Computed values

Task: estimate the GGA-PBEsol result for Ti₃Ru₃IrPt₂Sn₃ (Imm2).
Answer: K0 218 GPa

Q: What does r²SCAN give for a neutral W vacancy (V_W) (site 2 of 2) in Mn₃WO₆ (R-3) (calculated in a cell of 40 atoms) (remark: not the ground state)?
A: The average outward breathing displacement of the defect's nearest neighbours is 0.330 angstrom and the maximum host-atom displacement is 0.500 angstrom.

Q: What does HSE06 give for a Ca₂SiO₄(010) slab (C2/c) (11.0 Å thin film)?
A: The IP is 7.40 eV.

Q: What does GGA-PBEsol give for MnFeCoNi (P3m1) (remark: without LO-TO splitting)?
A: The highest phonon wavenumber at q = 0 (without LO–TO splitting) is 342 cm⁻¹.

Q: What does PBEsol+SOC give for a Pt atom occupying a Rh lattice site (Pt_Rh) in KRhO₂ (R-3m) (1 in every 7 substituted)?
A: The total spin magnetic moment of the cell is 0.980 μB, the highest spin moment of any atom is 0.442 μB and the max. abs. orbital moment on a single atom is 0.026 μB.

Task: estimate the GGA-PBEsol result for a Li atom occupying a Pd lattice site (Li_Pd) in La₂PdAgSb₄ (P-4m2) (1 in every 4 substituted).
Answer: substitutional energy -0.25 eV

Q: What does r2SCAN+rVV10 give for a neutral Al interstitial in Ba3AlSn2O9 (P-3m1) (30-atom cell)?
A: The density of states within about 0.4 eV of the Fermi energy is 0.048 states/eV per atom.

Task: estimate the HSE06 result for Sr₅Al₅Sn (P-6m2) (remark: doubtful).
Answer: density of states within about 0.4 eV of the Fermi energy 0.308 states/eV per atom

Q: What does MS0 give for a Ge atom occupying a Se lattice site (Ge_Se) in 2H-NbSe₂ (1 in every 16 substituted) (remark: doubtful: the cells may differ in a second way, such as a distortion that only some of them made, so their differences needn't come from the stated change)?
A: The density of states within about 0.4 eV of the Fermi energy is 0.574 states/eV per atom.

Task: estimate the PET-MAD-S 1.6+D3(BJ) (machine-learned potential) result for SrYSe2F (P4/nmm).
Answer: heat of formation -2.85 eV atom⁻¹

Q: What does GGA-PBEsol give for a Sb atom occupying a Si lattice site (Sb_Si) in ZnIn₆SiN₈ (P-42m) (1 in every 4 substituted) (remark: doubtful)?
A: The total spin magnetic moment of the cell is 0.492 μB and the highest spin moment of any atom is 0.024 μB.

Task: estimate the GGA-PBEsol result for TiGa (I4₁/amd).
Answer: density of states within about 0.2 eV of the Fermi energy 0.734 states/eV per atom

Q: What does LDA give for Ba₂ZrRuO₆ (I4/mmm)?
A: The density of states within about 0.4 eV of the Fermi energy is 0.343 states/eV per atom, the spin polarization near the Fermi level is -38.27 % and the highest spin moment of any atom is 1.289 μB.

Q: What does PET-MAD-S 1.6 (machine-learned potential) give for a Ga atom occupying a Si lattice site (Ga_Si) in BaSiSe₃ (C2/m) (1 in every 8 substituted)?
A: The substitutional energy is 0.20 eV.

Q: What does HSEsol give for a Cd atom occupying a Zn lattice site (Cd_Zn) in La₆CoZn₂ (P-62m) (1 in every 6 substituted)?
A: The density of states within about 0.4 eV of the Fermi energy is 0.902 states/eV per atom.

Task: estimate the GGA-PBEsol result for ZrFe₂Zn₂₀ (Fd-3m).
Answer: K0 117 GPa

Task: estimate the GGA-PBEsol result for a NbTi₅C₆(010) slab (C2/m) (4.6 Å thin film).
Answer: theoretical band gap Eg 0.00 eV

Task: estimate the DSH result for Bi substituting for Mo in MoO3-II (P21/m) (25% Bi) (remark: doubtful: differences from other cells or methods may come from unequal k-meshes, smearings or other settings).
Answer: highest spin moment of any atom 0.975 μB

Task: estimate the vdW-DF3-opt2 result for a (10-10) film of Mg₃RhCu₂In₃ (roughly 13 angstroms thick, using the ordered phase's crystallographic axes, outermost indium atoms replaced by gallium).
Answer: workfunction 4.07 eV

Q: What does PET-MAD-S 1.6 (machine-learned potential) give for a neutral Ca antisite on the Pt site (Ca_Pt) (site 1 of 3) in Ca₂Pt₄Al₃Si (P-4m2) (relative to the pure elements, supercell of 30 atoms)?
A: The defect formation enthalpy ΔHf is 3.18 eV.

Q: What does PBE0 give for a neutral Se vacancy (site 2 of 5) in Ga6Se5S (P3m1) (36-atom cell)?
A: The theoretical max. energy gap near EF is 1.488 eV and the theoretical HOMO-LUMO energy gap ΔEHL is 1.488 eV.

Task: estimate the r2SCAN+SOC result for a Rh₄Pt(001) slab (I4/m) (7.6 Å thin film).
Answer: workfunction 5.24 eV

Q: What does r²SCAN give for a Sr₅SnSe₆(010) slab (C2/m) (13.1 Å thin film)?
A: The average nearest-neighbor distance ⟨dNN⟩ is 2.980 angstrom, the slab thickness d between the centres of the outermost atoms is 11.11 angstrom and the shortest nearest-neighbor distance is 2.852 angstrom.

In the lab, Cs2TeCl6 (Fm-3m) shows an optical gap of 3.15 eV (powder, 300 K, UV-vis absorption).
Q: What does GGA-PBEsol give for vacancy-ordered double perovskite Cs₂TeCl₆?
A: The theoretical band gap Eg is 2.55 eV.